Calculated properties

When LaY3Se4 (space group Pm-3m) is calculated with LDA, the volume is 23.7 Å³/atom.
We ran PET-OMat-S (machine-learned potential) on Zr$_4$PtPd$_3$Si$_4$ (space group Pm) and found that its volume is 16.6 Å³/atom.
We ran PBEsol on Pb$_4$GeSeTe$_4$ (space group R3m) and found that its volume is 30.8 Å³/atom.
When Ag$_2$AlGaO$_2$Se$_2$ (space group Pm) is calculated with PBE+D3(BJ), the volume is 16.9 Å³/atom.
When ZrMoSi (space group Fmmm) is calculated with PBE, the volume is 16.5 Å³/atom.
When SnO2 (space group I-42d) is calculated with SevenNet-0 (machine-learned potential), the volume is 22.7 Å³/atom. Experimentally, SnO2 (P42/mnm) has a volume of 11.91 Å³/atom (diffraction).
We ran PBEsol on TaBi (space group I4$_1$md) and found that its volume is 22.6 Å³/atom.
When wurtzite ZnS (space group P6$_3$mc) is calculated with PBE, the volume is 20.2 Å³/atom. When ZnS (P63mc) is measured, the volume is 19.81 Å³/atom (diffraction).